Simulation summary

* HfTi3Se8 in Cmmm, on the lattice of HfZr3Se8: PBEsol largest spin moment on one atom 0.404 μB
* PdMoSe4 in P2/m: PET-MAD-S 1.6 (machine-learned potential) (remark: doubtful: it includes the strain energy of another functional's geometry) formation energy -0.31 eV per atom
* Na4CuPdF8 in P-1, biaxially strained by +2.4% in the (001) plane: PBEsol largest spin moment on one atom 0.692 μB, energy relative to the unstrained cell 2.565 meV/atom, mean in-plane stress, positive in tension 1.240 GPa
* CdHgAsBr in R3m: PBEsol (remark: doubtful: it includes the strain energy of another functional's geometry) formation energy -0.22 eV per atom
* Ce2CdSnO6 in R3: PBEsol volume 14.9 Å³ per atom
* B1 CsI, biaxially strained by -1.5% in the (001) plane: PBEsol lowest optical phonon at the zone centre (negative if imaginary) 58.98 cm⁻¹
* Rb3TiF7 in P4/mbm, uniaxial ε_[100] = -1.5%, ε⊥ = 0: PBE energy relative to the unstrained cell 0.817 meV/atom, uniaxial stress, positive in tension -0.458 GPa
* 3C-SiC: GW (G0W0 from PBE) calculated smallest direct gap 5.591 eV; vs experiment: smallest direct gap = 6.0 eV (cubic, 300 K)
* In3As2Sb in Cm, Cm configuration, 50% heteroatomic pairs: PBEsol lattice constant a 22.90 Å, lattice constant b 4.410 Å, lattice constant c 7.638 Å, density 5.627 g/cm³, mean distance to the nearest neighbour 2.665 Å, β of the conventional cell 109.5 °
* Cs2PdC2 in P-3m1: PBE calculated smallest direct gap 1.719 eV
* CdZnO2 in R3m: PBEsol volume 13.8 Å³ per atom
* YSc2N3 in Cmcm, uniaxial ε_[010] = -2.25%, ε⊥ = 0: PET-OMat-S (machine-learned potential) energy relative to the unstrained cell 5.036 meV/atom, uniaxial stress, positive in tension -4.834 GPa
* ScGa2AlO6 in Cm: PBEsol electron effective mass 0.35 electron masses
* ordered W0.25Mo0.75Te2 in Pmm2: LDA formation energy -0.20 eV per atom
* Sc3InGa2N6 in C2, constrained to the Sc3InAl2N6 lattice: PBEsol hole mass (harmonic mean over directions) 0.533 m_e
* rutile (TiO2), +2.4% uniaxial deformation along [001]: PET-OMAD-S (machine-learned potential) volume 10.4 Å³ per atom; vs experiment: unstrained TiO2 (P42/mnm): volume = 10.39 Å³/atom (300 K, diffraction)